Cu2HgSnTe4 in #121 | r²SCAN+rVV10 | formation energy from the elements -0.2 eV atom⁻¹
Ba8Sr8Ca7ZnMo8O48 in #216 | r²SCAN | formation energy from the elements -2.9 eV atom⁻¹
sodium lutetium sulfide in #166 | r²SCAN+rVV10 | formation energy from the elements -2.1 eV atom⁻¹
irarsite (IrAsS) in #198 | r²SCAN | formation energy from the elements -0.7 eV atom⁻¹
La7LuNb24O72 in #8 | r²SCAN | formation energy from the elements -3.1 eV atom⁻¹
NiOsSb6 in #12 | GGA-PBEsol | formation energy from the elements -0.1 eV atom⁻¹
Ca2FeN2 in #12 | r²SCAN | formation energy from the elements -0.9 eV atom⁻¹
TaVNi in Amm2 | r²SCAN | formation energy from the elements -0.2 eV atom⁻¹
Cu2CdSiSeS3 in #8 | r²SCAN+rVV10 | formation energy from the elements -0.6 eV atom⁻¹
Tm5Ir4Si10 in #127 | r²SCAN | formation energy from the elements -1.0 eV atom⁻¹
Ni7Ge in #225 | r²SCAN | formation energy from the elements -0.1 eV atom⁻¹
stannite copper cadmium tin selenide | r²SCAN | formation energy from the elements -0.5 eV atom⁻¹
TbNi4Cd in #216 | r²SCAN | formation energy from the elements -0.3 eV atom⁻¹
TiOsSi in #46 | r²SCAN | formation energy from the elements -0.8 eV atom⁻¹
MgHg in Pm-3m | r²SCAN | formation energy from the elements -0.2 eV atom⁻¹; vs observed: formation enthalpy = -56.3 kJ/mol for MgHg (298 K, Knudsen effusion mass spectrometry)
In3GaP4 in #121 | r²SCAN+rVV10 | formation energy from the elements -0.4 eV atom⁻¹
MoIn31P32 in #215 | r²SCAN+rVV10 | formation energy from the elements -0.3 eV atom⁻¹
Sc6TcPd5 in #65 | r²SCAN | formation energy from the elements -0.8 eV atom⁻¹
SrBi2O6 in #162 | HSE | formation energy from the elements -1.3 eV atom⁻¹
Th2Pd in I4/mcm | r²SCAN+rVV10 | formation energy from the elements -0.5 eV atom⁻¹
Ca2Ti3O8 in C2/m | HSEsol | formation energy from the elements -3.4 eV atom⁻¹
pyrochlore Er2V2O7 | r²SCAN | formation energy from the elements -3.3 eV atom⁻¹
YMnW2O8 in P-1 | r²SCAN+U | formation energy from the elements -2.6 eV atom⁻¹
MgGa2SnN4 in #82 | r²SCAN | formation energy from the elements -0.5 eV atom⁻¹
B2 YRh in #221 | r²SCAN | formation energy from the elements -0.9 eV atom⁻¹; vs observed: formation enthalpy = -152 kJ/mol
RbScSe2 in #166 | r²SCAN+rVV10 | formation energy from the elements -1.9 eV atom⁻¹
Ti4C3N in #221 | OFR2 | formation energy from the elements -1.3 eV atom⁻¹
Ag3P2O7 in Imma | r²SCAN | formation energy from the elements -1.5 eV atom⁻¹
TiP-type ZrAs in P63/mmc | r²SCAN+rVV10 | formation energy from the elements -1.4 eV atom⁻¹
neodymium diselenide in #14 | r²SCAN+rVV10 | formation energy from the elements -1.9 eV atom⁻¹
La2Ni2Zn in #71 | BEEF-vdW | formation energy from the elements -0.4 eV atom⁻¹
CaLu2O4 in #62 | r²SCAN | formation energy from the elements -3.6 eV atom⁻¹